First-principles data

zinc-blende cadmium selenide
functional: a fit to the RPA's screening (on r2SCAN's bands)
inverse range of the dielectric screening: 1.17 Å⁻¹

Sr24InSb8O3(BO3)7 in P-6m2
functional: r2SCANh
mean atomic volume: 21.6 Å^3/atom

alpha-titanium, (10-13) slab
functional: r²SCAN
electron work function: 3.51 eV
experimental value: Ti (P63/mmc): work function 4.1 eV (photoelectric)

CuPS in Pnma
functional: derived from HSE06, and from the study of doping limits (r2SCAN, against HSE06's band edges)
energy difference between the n-type and p-type doping limits: 2.28 eV

monoclinic I4MnSn in C2/m
functional: r2SCAN+U
mean atomic volume: 40.0 Å^3/atom

tetragonal AsLaNiO in P4/nmm, (102) slab
functional: PET-MAD, on structures that it relaxed and DFT didn't
remark: on (102), next to Ni
energy barrier for dissociating gaseous H2 on the surface from a machine learning force field (MLFF), with structures optimised by the same model: 0.49 eV
MLIP activation barrier Ea for dissociation of adsorbed H2 at MLIP-optimized geometries: 0.59 eV
ETS for H2 dissociation (relaxed and evaluated with an ML potential): 0.49 eV
dissociative adsorption energy of H2 with fragments on neighboring sites, relaxed and evaluated with a machine-learned potential: 0.47 eV

Mn6Co5Ge in Imm2
functional: r²SCAN
K0: 157 GPa

orthorhombic perovskite sodium uranate(V)
functional: r2SCAN+U
maximum magnetic moment on an individual atom: 0.92 μB
magnetisation μ0M: 0.00 T
energetic preference for ferromagnetism over the lowest-lying alternative ordering: -11 meV per magnetic atom
experimental value: ordered moment 0.2 μB (for U, roughly, at a low temperature, by neutron diffraction, on a powder)

cubic AlLi2Pd in F-43m, (111) slab
functional: GGA-PBEsol
E_surf: 0.89 J/m2

Ti3TlN in Pm-3m
functional: r²SCAN
total magnetic moment per atom: 0.00 μB per atom

monoclinic Be2MgTe3 in Cc
functional: r2SCAN+rVV10, with faces that a learned potential relaxed and DFT didn't
E_form of a 5 nm particle from MLFF-relaxed slabs not re-relaxed in DFT: -0.496 eV per atom

triclinic Gd3Mo6O24Sb in P1
functional: r²SCAN
shear elastic modulus: 29 GPa
Young's modulus: 76 GPa

Gd3AlO in Pm-3m, (100) surface
functional: r2SCAN+rVV10
E_surf: 1.24 J/m2

ullmannite-type BiIrSe
functional: HSE06
total magnetic moment per atom: 0.00 μB per atom

monoclinic AgCuTe3Zr in C2/m
functional: HSE06
calculated band gap: 0.72 eV

tetragonal Te4Ti in P4/mcc
functional: r2SCAN+rVV10
surface energy of the most stable facet and termination: 0.30 J/m2

orthorhombic CsCuO in Cmcm
functional: r²SCAN
ΔHf: -1.08 eV per atom

rock-salt SrO in Fm-3m
functional: the RPA on a surface (on PBEsol's orbitals, with r2SCAN's relaxation)
RPA surface energy: 0.68 J/m2

Rb2(OH)Br in P21/m
functional: r2SCAN+rVV10
K0: 18 GPa

beta-gallium(III) oxide
functional: HSE06
calculated band gap: 4.13 eV
experimental value: band gap 4.9 eV (monoclinic)

orthorhombic BaIn2 in Imma, spin-paired calculation
functional: r²SCAN
mean atomic volume: 32.6 Å^3/atom

monoclinic GeN4Sr4 in P21/c, (11-2) slab
functional: r²SCAN
E_surf: 0.77 J/m2

monoclinic NbO8Ti4 in Cm
functional: r2SCAN+U+rVV10
crystallographic density Dx: 4.60 g/cm³
E_compound − E_competing phases: 168 meV atom⁻¹
total DOS at the Fermi energy: 0.03 per eV per atom

BiZr4Te3 in Pmmn
functional: r²SCAN
shear elastic modulus: 28 GPa
Young's modulus: 67 GPa

monoclinic Ba2SnTe3 in C2/c, (010) slab
functional: the study of adsorption in HSE06 (starting from r2SCAN+rVV10's structures)
S adsorption energy (HSE06): 0.26 eV

In2BiSe in P-3m1, (11-23) surface
functional: r2SCAN+rVV10
E_surf: 0.47 J/m2

tetragonal Ca8La in I4/mmm, (301) slab
functional: r²SCAN
electron work function: 3.08 eV

cubic BaH6IrNa in F-43m
functional: evGW0
calculated band gap: 5.49 eV

tetragonal Ca2MnO4 (dicalcium manganate) in I4/mmm
functional: r²SCAN
total magnetic moment per atom: 0.00 μB per atom

Co in Fm-3m, (111) surface
functional: RPBE
energy of oxygen adsorption with the revised Perdew–Burke–Ernzerhof (RPBE) functional: 0.08 eV
DFT-RPBE CO adsorption energy: -1.34 eV
RPBE-calculated ΔE_ads(O) − ΔE_ads(CO): 1.41 eV

orthorhombic Au3Ga2Pt in Cmc21
functional: r²SCAN
crystallographic density Dx: 15.13 g/cm³
E_compound − E_competing phases: 60 meV atom⁻¹
E_coh: 3.84 eV per atom
total DOS at the Fermi energy: 0.26 per eV per atom

hexagonal Cr5N6 in P63/mcm
functional: r2SCAN+U
calculated band gap: 0.00 eV